Computed values

formula, symmetry, functional, V/N [Å3/atom], observed
Fe3S4, Aem2, r²SCAN+rVV10, 16.2, Fe3S4 (R-3m): volume 17.13 Å³/atom (diffraction)
Mg5Co2Ni6Zn3, R-3m, r2SCAN meta-GGA, 12.8, -
Ca3Ag4Si3, Amm2, r2SCAN meta-GGA, 20.2, -
dialuminum trisulfide (Al2S3), Pnma, r2SCAN meta-GGA, 20.7, -
Hf5C2, Cm, r2SCAN meta-GGA, 17.1, -
Mn2Pd, Cmcm, r2SCAN meta-GGA, 14.9, -
YAu4P2F, Pmmn, r²SCAN+rVV10, 18.8, -
EuTa2S6, P2_1/c, r2SCAN meta-GGA, 22.9, -